Calculations on ordered In₀.₅Ga₁.₅O₃ (R3) (biaxially strained by -1.2% in the (0001) plane) with GLLB-SC yield a calculated smallest direct gap of 4.410 eV. In the lab, In0.5Ga1.5O3 (alloy, monoclinic beta-Ga2O3 type (dominant), C2/m) shows a band gap of 4.55 eV (film).
With DFT-PBEsol, we obtain for Al₂LuLaO₆ (Imm2) (biaxially strained by -0.5% in the (100) plane) a longest distance from La to its first shell of neighbours of 2.482 Å and a strain normal to the (100) plane of 0.293 %.
Calculations on Sr2FeOsO6 (P4/mmm) (P4/mmm order with 33% unlike pairs) with DFT-PBEsol (remark: doubtful) yield a density of states within about 0.4 eV of the Fermi level of 0.396 states/eV per atom and a largest spin moment on one atom of 3.568 μB.
With DFT-PBE, we obtain for beta-Sn₃N₄ a calculated band gap of 0.28 eV. Experiment gives Sn3N4 (γ, spinel, Fd-3m) a band gap of 1.55 eV.
With rev-vdW-DF2, we obtain for BSb (P6̄m2) a lowest optical phonon at the zone centre (negative if imaginary) of -167.4 cm⁻¹.
With DFT-PBEsol, we obtain for SnTi₃ (Cmcm) (ε_[010] = -1%, uniaxial) a volume of 17.2 Å³ per atom.
Calculations on CsCl-type TiZn with PET-MAD-S 1.6 (machine-learned potential) yield a shear modulus (Hill average) of 29.37 GPa, a Young's modulus (Hill average) of 81.12 GPa, an elastic constant C11 of 123.0 GPa, an elastic constant C12 of 108.9 GPa, an elastic constant C44 of 67.84 GPa and a Poisson's ratio (Hill average) of 0.381.
With DFT-PBEsol, we obtain for Al₂MgO₄ spinel (Fd3̄m) (at 10 gigapascals) a calculated band gap of 5.67 eV.
Calculations on ordered In₀.₈Al₀.₂P (Cm) (ε_[010] = -2.25%, uniaxial) with PBEsol+D3(BJ) yield a mean electron mass of 0.10 electron masses.
With vdW-DF-cx, we obtain for Mn₃TiO₆ (R3) a hole mass (harmonic mean over directions) of 1.159 m_e and a largest spin moment on one atom of 4.148 μB.
Calculations on ThTe₂ (Pnma) with DFT-r2SCAN yield a density of 8.421 g/cm³, a mean distance to the nearest neighbour of 3.214 Å, a lattice constant a of 8.270 Å, a lattice constant b of 4.685 Å, a lattice constant c of 9.919 Å and a mean distance from the Te site to its first shell of neighbours of 3.661 Å.
With DFT-PBEsol, we obtain for ordered Hf₀.₂₅Zr₀.₇₅O₂ (I4̄2m) (at 3 gigapascals) a lowest optical phonon at the zone centre (negative if imaginary) of 96.39 cm⁻¹.
With r²SCAN+rVV10, we obtain for corundum V2O3 (R-3c) (-2.4% uniaxial strain along [0001]) a largest spin moment on one atom of 1.490 μB. In experiments on unstrained V2O3 (R-3c), the ordered moment is 1.2 μB (for V).
Calculations on ordered TaW₀.₅Mo₀.₅Se₄ (P3m1) (ε_[112̄0] = +1.5%, uniaxial) with PBE+D3(BJ) yield a lattice constant a of 3.353 Å, a lattice constant c of 25.31 Å, a density of 8.500 g/cm³, a mean distance to the nearest neighbour of 2.557 Å, a shortest distance from Mo to its first shell of neighbours of 2.536 Å and a longest distance from Mo to its first shell of neighbours of 2.550 Å.
Calculations on SrPbF4 (R-3m) (-1% biaxial strain in the (0001) plane) with DFT-PBE yield a lattice constant a of 4.155 Å, a lattice constant c of 20.73 Å, a density of 5.961 g/cm³, a mean distance to the nearest neighbour of 2.547 Å, a shortest distance from Sr to its first shell of neighbours of 2.542 Å and a longest distance from Sr to its first shell of neighbours of 2.545 Å.
With DFT-r2SCAN, we obtain for A15 AlNb₃ (+1% biaxial (110) strain at constant perpendicular cell length) a mean distance to the nearest neighbour of 2.670 Å, a shortest distance from Nb to its first shell of neighbours of 2.592 Å and a longest distance from Nb to its first shell of neighbours of 3.240 Å.
With DFT-PBEsol, we obtain for AlCu₃ (Pmmn) (biaxially strained by -2% in the (001) plane) a density of states within about 0.2 eV of the Fermi level of 0.297 states/eV per atom, an energy relative to the unstrained cell of 8.136 meV/atom and a mean in-plane stress, positive in tension of -5.351 GPa.
Calculations on Fe₄Zn₄CO (Pmmm) with DFT-PBEsol yield an energy of formation of 0.35 eV per atom.
With DFT-PBE, we obtain for GeSb2Se2Te2 (I-4m2) a volume of 30.1 Å³ per atom.
With DFT-PBE, we obtain for AgCo₃ (P6̄m2) a calculated band gap of 0.00 eV.
Calculations on ordered SnS₀.₅Se₀.₅ (R3̄m) (fixed Pb₂SSe cell) with DFT-PBE yield an elastic constant C44 of 31.63 GPa, a Poisson's ratio (Hill average) of 0.215, a longitudinal speed of sound in a polycrystal of 3.714 km/s, a transverse speed of sound in a polycrystal of 2.237 km/s and an elastic Debye temperature of 241.0 K.
Calculations on ZrFeN₂Cl (F222) with vdW-DF-C09 yield a net moment of 0.00 μB per atom.
Calculations on SnHfSr₂O₆ (Fm3̄m) with HSE06@PBE yield a calculated band gap of 5.81 eV.
With DFT-PBE, we obtain for Al₈Cu₂Ni₅Ir (Cmmm) a volume of 12.6 Å³ per atom.
With r²SCAN+D3(BJ), we obtain for W3NbS4Te4 (P3m1) (+2.4% biaxial strain in the (0001) plane) a strain normal to the (0001) plane of -0.911 %.
Calculations on NiCoMo₂Si₈ (P2/m) (at 8 gigapascals) with MACE-MPA-0 (machine-learned potential) yield a volume of 13.5 Å³ per atom.
With PET-OMAD-S (machine-learned potential), we obtain for CaSrSn2O6 (P4/mmm) (at 8 GPa) a lowest optical phonon at the zone centre (negative if imaginary) of -220.3 cm⁻¹.
With DFT-PBE, we obtain for tetragonal HfSrO₃ a static permittivity of 38.9. Measurements on HfSrO3 (orthorhombic perovskite, Pnma) find a static permittivity of 26.2 (300 K, parallel-plate capacitance).
Calculations on Cu₂O (Pn3̄m) (shear strain of +6.75% between the [001] and [110] directions) with DFT-PBEsol yield an energy relative to the unstrained cell of 0.519 meV/atom and a shear stress of 0.249 GPa.
With DFT-r2SCAN, we obtain for ZrCaO₃ (Cm) (biaxially strained by -1.6% in the (010) plane) a mean electron mass of 1.28 electron masses.
Calculations on Bi₃Ni₂ (P3̄m1) with PET-OMat-S (machine-learned potential) yield a volume of 23.1 Å³ per atom.
Calculations on LaLiSb₂O₇ (I4̄m2) (biaxially strained by -4.5% in the (001) plane) with DFT (LDA) yield a lattice constant a of 3.700 Å, a lattice constant c of 20.77 Å, a density of 5.856 g/cm³, a mean distance to the nearest neighbour of 2.028 Å, a shortest distance from La to its first shell of neighbours of 2.585 Å and a longest distance from La to its first shell of neighbours of 2.616 Å.